TlF [Pmmn, No. 59] | DFT-PBEsol (remark: doubtful: it relaxed to a cell whose proportions differ from the given one's by over 8%) | mean atomic volume 22 Å³ per atom [measured: TlF (Pma2): volume = 21.63 Å³/atom (diffraction)]
WMoSeTe₃, neutral molybdenum on the tungsten site (MoW) in a sheet, simulation box of 36 atoms | DFT (r2SCAN) | thickness between the outermost atoms 3.664 angstrom | mean radial displacement of the defect's first coordination shell (positive outward) 0.001 angstrom | largest host-atom relaxation distance 0.006 angstrom